Computed values

[PET-OMat-S (machine-learned potential)] anatase (TiO₂), +0.8% biaxial strain in the (001) plane: direction-averaged lattice contribution to the thermal conductivity at 300 K = 6.045 W m⁻¹ K⁻¹, lattice thermal conductivity perpendicular to the c axis at 300 K = 7.272 W m⁻¹ K⁻¹, phonon thermal conductivity along the c-axis at 300 K = 3.591 W m⁻¹ K⁻¹, isotopically pure lattice thermal conductivity κ_pure at 300 K, averaged over x, y and z = 6.055 W m⁻¹ K⁻¹; vs measured: TiO2 (I41/amd): thermal conductivity = 13.9 W/(m K) (film, 345 nm, in the basal plane, 295 K, beam-offset time-domain thermoreflectance), thermal conductivity = 4.3 W/(m K) (film, 345 nm, along c, 295 K, time-domain thermoreflectance); TiO2 (anatase, I41/amd): thermal conductivity = 5.7 W/(m K) (300 nm polycrystalline sputtered film, through-thickness, electrical conductivity below 3 S/m, pulsed light heating thermoreflectance)
[PET-OMAD-S (machine-learned potential)] ZnMg₂S₃ in P6₃/mcm: direction-averaged lattice contribution to the thermal conductivity at 300 K = 4.449 W m⁻¹ K⁻¹, lattice thermal conductivity perpendicular to the c axis at 300 K = 3.966 W m⁻¹ K⁻¹, phonon thermal conductivity along the c-axis at 300 K = 5.415 W m⁻¹ K⁻¹, isotopically pure lattice thermal conductivity κ_pure at 300 K, averaged over x, y and z = 4.576 W m⁻¹ K⁻¹
[PET-MAD-S 1.6 (machine-learned potential)] Y2O2Te in I4/mmm, at 10 GPa: direction-averaged lattice contribution to the thermal conductivity at 300 K = 20.80 W m⁻¹ K⁻¹, lattice thermal conductivity perpendicular to the c axis at 300 K = 25.25 W m⁻¹ K⁻¹, phonon thermal conductivity along the c-axis at 300 K = 11.91 W m⁻¹ K⁻¹, isotopically pure lattice thermal conductivity κ_pure at 300 K, averaged over x, y and z = 21.66 W m⁻¹ K⁻¹
[PET-MAD-S 1.6 (machine-learned potential)] MgCN₂ in P6₃/mmc: direction-averaged lattice contribution to the thermal conductivity at 300 K = 22.95 W m⁻¹ K⁻¹, lattice thermal conductivity perpendicular to the c axis at 300 K = 21.48 W m⁻¹ K⁻¹, phonon thermal conductivity along the c-axis at 300 K = 25.88 W m⁻¹ K⁻¹, isotopically pure lattice thermal conductivity κ_pure at 300 K, averaged over x, y and z = 23.71 W m⁻¹ K⁻¹
[r²SCAN] Al3GaSb4 in P-43m: direction-averaged lattice contribution to the thermal conductivity at 300 K = 42.48 W m⁻¹ K⁻¹, isotopically pure lattice thermal conductivity κ_pure at 300 K, averaged over x, y and z = 43.49 W m⁻¹ K⁻¹
[PET-OMAD-S (machine-learned potential)] Ga2Al3N5 in R3m, at 6 GPa: direction-averaged lattice contribution to the thermal conductivity at 300 K = 131.9 W m⁻¹ K⁻¹, lattice thermal conductivity perpendicular to the c axis at 300 K = 161.8 W m⁻¹ K⁻¹, isotopically pure lattice thermal conductivity κ_pure at 300 K, averaged over x, y and z = 141.2 W m⁻¹ K⁻¹
[r²SCAN] LiMgN in Pnma: direction-averaged lattice contribution to the thermal conductivity at 300 K = 9.866 W m⁻¹ K⁻¹, isotopically pure lattice thermal conductivity κ_pure at 300 K, averaged over x, y and z = 10.03 W m⁻¹ K⁻¹
[PET-OMat-S (machine-learned potential)] Ta₂SrO₆ in P4/mmm: direction-averaged lattice contribution to the thermal conductivity at 300 K = 6.937 W m⁻¹ K⁻¹, lattice thermal conductivity perpendicular to the c axis at 300 K = 8.024 W m⁻¹ K⁻¹, phonon thermal conductivity along the c-axis at 300 K = 4.764 W m⁻¹ K⁻¹, isotopically pure lattice thermal conductivity κ_pure at 300 K, averaged over x, y and z = 6.943 W m⁻¹ K⁻¹
[PET-MAD-S 1.6+D3(BJ) (machine-learned potential)] wurtzite BeSe in P63mc: direction-averaged lattice contribution to the thermal conductivity at 300 K = 82.63 W m⁻¹ K⁻¹, lattice thermal conductivity perpendicular to the c axis at 300 K = 83.16 W m⁻¹ K⁻¹, phonon thermal conductivity along the c-axis at 300 K = 81.58 W m⁻¹ K⁻¹, isotopically pure lattice thermal conductivity κ_pure at 300 K, averaged over x, y and z = 181.2 W m⁻¹ K⁻¹
[PET-OMat-S+D3(BJ) (machine-learned potential)] 2H-WSe2 in P63/mmc, at 0.5 GPa: direction-averaged lattice contribution to the thermal conductivity at 300 K = 34.77 W m⁻¹ K⁻¹, lattice thermal conductivity perpendicular to the c axis at 300 K = 50.48 W m⁻¹ K⁻¹, phonon thermal conductivity along the c-axis at 300 K = 3.357 W m⁻¹ K⁻¹, isotopically pure lattice thermal conductivity κ_pure at 300 K, averaged over x, y and z = 38.01 W m⁻¹ K⁻¹; vs measured: WSe2 (P63/mmc) at ambient pressure: thermal conductivity = 2.45 W/(m K) (along c, 295 K, time-domain thermoreflectance), thermal conductivity = 40 W/(m K) (in the basal plane, 295 K, time-domain thermoreflectance), thermal conductivity = 2 W/(m K) (along c, bulk)
[PET-MAD-S 1.6 (machine-learned potential)] half-Heusler ZnLiN: direction-averaged lattice contribution to the thermal conductivity at 300 K = 16.01 W m⁻¹ K⁻¹, isotopically pure lattice thermal conductivity κ_pure at 300 K, averaged over x, y and z = 19.02 W m⁻¹ K⁻¹
[PBEsol] BiLi₆Sb in Pmmn, 2 + 2 superlattice: direction-averaged lattice contribution to the thermal conductivity at 300 K = 1.877 W m⁻¹ K⁻¹, isotopically pure lattice thermal conductivity κ_pure at 300 K, averaged over x, y and z = 1.889 W m⁻¹ K⁻¹
[PET-OMAD-S (machine-learned potential)] B2PSb in R3m: direction-averaged lattice contribution to the thermal conductivity at 300 K = 123.1 W m⁻¹ K⁻¹, lattice thermal conductivity perpendicular to the c axis at 300 K = 133.9 W m⁻¹ K⁻¹, phonon thermal conductivity along the c-axis at 300 K = 101.5 W m⁻¹ K⁻¹, isotopically pure lattice thermal conductivity κ_pure at 300 K, averaged over x, y and z = 143.9 W m⁻¹ K⁻¹
[PET-MAD-S 1.6+D3(BJ) (machine-learned potential)] O3-type CoNaO₂, +1% biaxial strain in the (0001) plane: direction-averaged lattice contribution to the thermal conductivity at 300 K = 40.71 W m⁻¹ K⁻¹, lattice thermal conductivity perpendicular to the c axis at 300 K = 53.74 W m⁻¹ K⁻¹, phonon thermal conductivity along the c-axis at 300 K = 14.64 W m⁻¹ K⁻¹, isotopically pure lattice thermal conductivity κ_pure at 300 K, averaged over x, y and z = 40.73 W m⁻¹ K⁻¹; vs measured: unstrained CoNaO2 (R-3m): thermal conductivity = 37 W/(m K) (in the basal plane, 300 K)
[r²SCAN] HgCdS₂ in P4̄m2, 3 + 3 superlattice: direction-averaged lattice contribution to the thermal conductivity at 300 K = 1.047 W m⁻¹ K⁻¹, lattice thermal conductivity perpendicular to the c axis at 300 K = 1.251 W m⁻¹ K⁻¹, phonon thermal conductivity along the c-axis at 300 K = 0.638 W m⁻¹ K⁻¹, isotopically pure lattice thermal conductivity κ_pure at 300 K, averaged over x, y and z = 1.059 W m⁻¹ K⁻¹
[PET-MAD-S 1.6 (machine-learned potential)] Mg₂Cs₂AsSb in P4mm (remark: doubtful): direction-averaged lattice contribution to the thermal conductivity at 300 K = 1.760 W m⁻¹ K⁻¹, lattice thermal conductivity perpendicular to the c axis at 300 K = 2.297 W m⁻¹ K⁻¹, phonon thermal conductivity along the c-axis at 300 K = 0.684 W m⁻¹ K⁻¹, isotopically pure lattice thermal conductivity κ_pure at 300 K, averaged over x, y and z = 1.776 W m⁻¹ K⁻¹
[r²SCAN] Sr₃BaO₄ in P6₃/mmc: direction-averaged lattice contribution to the thermal conductivity at 300 K = 3.790 W m⁻¹ K⁻¹, lattice thermal conductivity perpendicular to the c axis at 300 K = 3.374 W m⁻¹ K⁻¹, phonon thermal conductivity along the c-axis at 300 K = 4.620 W m⁻¹ K⁻¹, isotopically pure lattice thermal conductivity κ_pure at 300 K, averaged over x, y and z = 3.797 W m⁻¹ K⁻¹
[PBEsol] TlAgGeSe₄ in I4̄ (remark: doubtful): direction-averaged lattice contribution to the thermal conductivity at 300 K = 1.825 W m⁻¹ K⁻¹, lattice thermal conductivity perpendicular to the c axis at 300 K = 1.890 W m⁻¹ K⁻¹, phonon thermal conductivity along the c-axis at 300 K = 1.695 W m⁻¹ K⁻¹, isotopically pure lattice thermal conductivity κ_pure at 300 K, averaged over x, y and z = 1.837 W m⁻¹ K⁻¹
[PET-OMat-S (machine-learned potential)] B₃As₂Sb in Imm2, -1.2% biaxial strain in the (010) plane: direction-averaged lattice contribution to the thermal conductivity at 300 K = 250.7 W m⁻¹ K⁻¹, isotopically pure lattice thermal conductivity κ_pure at 300 K, averaged over x, y and z = 295.7 W m⁻¹ K⁻¹
[r2SCAN+D3(BJ)] AlTe in R-3m (remark: doubtful: two programs disagree under rev-vdW-DF2): direction-averaged lattice contribution to the thermal conductivity at 300 K = 12.01 W m⁻¹ K⁻¹, lattice thermal conductivity perpendicular to the c axis at 300 K = 17.27 W m⁻¹ K⁻¹, isotopically pure lattice thermal conductivity κ_pure at 300 K, averaged over x, y and z = 12.94 W m⁻¹ K⁻¹
[r²SCAN] Zn₂MgS₃ in P3m1, at 2 GPa: direction-averaged lattice contribution to the thermal conductivity at 300 K = 18.45 W m⁻¹ K⁻¹, lattice thermal conductivity perpendicular to the c axis at 300 K = 20.23 W m⁻¹ K⁻¹, phonon thermal conductivity along the c-axis at 300 K = 14.89 W m⁻¹ K⁻¹, isotopically pure lattice thermal conductivity κ_pure at 300 K, averaged over x, y and z = 19.34 W m⁻¹ K⁻¹
[PET-OMat-S (machine-learned potential)] ZnMg₄O₅ in Immm, -1% biaxial strain in the (010) plane: direction-averaged lattice contribution to the thermal conductivity at 300 K = 15.57 W m⁻¹ K⁻¹, isotopically pure lattice thermal conductivity κ_pure at 300 K, averaged over x, y and z = 16.16 W m⁻¹ K⁻¹
[r²SCAN] SrBaNI in P-3m1 (remark: doubtful: two programs disagree under PBEsol): direction-averaged lattice contribution to the thermal conductivity at 300 K = 1.584 W m⁻¹ K⁻¹, phonon thermal conductivity along the c-axis at 300 K = 1.120 W m⁻¹ K⁻¹, isotopically pure lattice thermal conductivity κ_pure at 300 K, averaged over x, y and z = 1.585 W m⁻¹ K⁻¹
[PBEsol] MgZnSe2 in P-4m2: direction-averaged lattice contribution to the thermal conductivity at 300 K = 12.79 W m⁻¹ K⁻¹, lattice thermal conductivity perpendicular to the c axis at 300 K = 13.55 W m⁻¹ K⁻¹, phonon thermal conductivity along the c-axis at 300 K = 11.26 W m⁻¹ K⁻¹, isotopically pure lattice thermal conductivity κ_pure at 300 K, averaged over x, y and z = 13.41 W m⁻¹ K⁻¹
[PET-MAD-S 1.6 (machine-learned potential)] hawleyite (CdS): direction-averaged lattice contribution to the thermal conductivity at 300 K = 15.72 W m⁻¹ K⁻¹, isotopically pure lattice thermal conductivity κ_pure at 300 K, averaged over x, y and z = 16.61 W m⁻¹ K⁻¹; vs measured: CdS (phase not stated): thermal conductivity = 0.16 W/(cm K) (300 K, lattice part)
[PET-OMat-S (machine-learned potential)] AlIn₂N₃ in P3̄m1: direction-averaged lattice contribution to the thermal conductivity at 300 K = 4.859 W m⁻¹ K⁻¹, lattice thermal conductivity perpendicular to the c axis at 300 K = 4.651 W m⁻¹ K⁻¹, phonon thermal conductivity along the c-axis at 300 K = 5.275 W m⁻¹ K⁻¹, isotopically pure lattice thermal conductivity κ_pure at 300 K, averaged over x, y and z = 4.861 W m⁻¹ K⁻¹
[PET-MAD-S 1.6 (machine-learned potential)] AlScN₂ in P4̄m2, at 4 GPa: direction-averaged lattice contribution to the thermal conductivity at 300 K = 94.23 W m⁻¹ K⁻¹, lattice thermal conductivity perpendicular to the c axis at 300 K = 107.1 W m⁻¹ K⁻¹, phonon thermal conductivity along the c-axis at 300 K = 68.47 W m⁻¹ K⁻¹, isotopically pure lattice thermal conductivity κ_pure at 300 K, averaged over x, y and z = 94.30 W m⁻¹ K⁻¹
[PET-OMat-S (machine-learned potential)] AlSc₂N₃ in Immm, at 10 GPa: direction-averaged lattice contribution to the thermal conductivity at 300 K = 15.43 W m⁻¹ K⁻¹, isotopically pure lattice thermal conductivity κ_pure at 300 K, averaged over x, y and z = 15.44 W m⁻¹ K⁻¹
[PET-OMat-S (machine-learned potential)] 4H-ZnS, at 5 GPa: direction-averaged lattice contribution to the thermal conductivity at 300 K = 32.77 W m⁻¹ K⁻¹, lattice thermal conductivity perpendicular to the c axis at 300 K = 34.27 W m⁻¹ K⁻¹, phonon thermal conductivity along the c-axis at 300 K = 29.79 W m⁻¹ K⁻¹, isotopically pure lattice thermal conductivity κ_pure at 300 K, averaged over x, y and z = 37.49 W m⁻¹ K⁻¹; vs measured: ZnS (cubic, F-43m) at ambient pressure: thermal conductivity = 26.6 W/(m K) (single crystal, 298 K); ZnS (phase not stated) at ambient pressure: thermal conductivity = 27 W/(m K) (polycrystal, CVD, multispectral grade); ZnS (wurtzite, P63mc) at ambient pressure: thermal conductivity = 27 W/(m K) (in the basal plane)
[r²SCAN] Al₂GaAs₂Sb in I4̄m2, at 3 GPa: direction-averaged lattice contribution to the thermal conductivity at 300 K = 37.54 W m⁻¹ K⁻¹, lattice thermal conductivity perpendicular to the c axis at 300 K = 40.77 W m⁻¹ K⁻¹, isotopically pure lattice thermal conductivity κ_pure at 300 K, averaged over x, y and z = 38.18 W m⁻¹ K⁻¹
[PET-MAD-S 1.6 (machine-learned potential)] ScGe₂TaO₈ in I4̄: direction-averaged lattice contribution to the thermal conductivity at 300 K = 7.863 W m⁻¹ K⁻¹, lattice thermal conductivity perpendicular to the c axis at 300 K = 9.482 W m⁻¹ K⁻¹, phonon thermal conductivity along the c-axis at 300 K = 4.625 W m⁻¹ K⁻¹, isotopically pure lattice thermal conductivity κ_pure at 300 K, averaged over x, y and z = 7.916 W m⁻¹ K⁻¹
[PET-MAD-S 1.6 (machine-learned potential)] GaAl3P2As2 in Pmm2, at 1.5 GPa: direction-averaged lattice contribution to the thermal conductivity at 300 K = 39.15 W m⁻¹ K⁻¹, isotopically pure lattice thermal conductivity κ_pure at 300 K, averaged over x, y and z = 39.59 W m⁻¹ K⁻¹